DFT results

DFT-PBEsol run on Ga2 La1 O6 Y1 [I-42m, no. 121] finished: volume = 11 Å³/atom
DFT-r2SCAN run on Co6 Ta1 W1 [P4/mmm, no. 123] finished: volume = 11 Å³/atom
PET-OMat-S (machine-learned potential) run on Cr1 Hf1 N3 Zr1 [P3m1, no. 156], uniaxial strain ∥ [1-100]: +1.5% finished: volume = 11 Å³/atom
PET-OMAD-S+D3(BJ) (machine-learned potential) run on Bi1 K1 Li6 O6 [R-3m, no. 166] finished: volume = 10 Å³/atom; vs measured: volume = 10.65 Å³/atom (293 K, diffraction)
DFT-r2SCAN run on ordered Mg₀.₁₂₅Zn₀.₈₇₅O [Amm2, no. 38] finished: volume = 12 Å³/atom
PET-OMat-S (machine-learned potential) run on Pb1 S3 Ti1 [Pm-3m, no. 221], under 1.5 GPa finished: volume = 21 Å³/atom
MACE-MPA-0 (machine-learned potential) run on Pb2HfSnO6 [Pmm2] finished: volume = 14 Å³/atom
DFT-PBEsol run on Ga3 In3 O12 W1 [R3, no. 146] finished: volume = 11 Å³/atom
DFT (LDA) run on wurtzite InN [P63mc] finished: volume = 15 Å³/atom; vs measured: volume = 15.39 Å³/atom (diffraction)
CHGNet 0.3.0 (machine-learned potential) run on ordered Ge₀.₂₅Si₀.₇₅C [P3m1, no. 156], under 10 GPa finished: volume = 11 Å³/atom
rev-vdW-DF2 run on ordered Ge₀.₅Si₁.₅C₃ [R3m, no. 160], under 1.5 GPa finished: volume = 10 Å³/atom
DFT-PBE run on B2 Co3 Sc1 [P6/mmm, no. 191], (11-20) plane strained biaxially by -0.75% finished: volume = 10 Å³/atom; vs measured: unstrained B2 Co3 Sc1 (P6/mmm): volume = 10.27 Å³/atom (diffraction)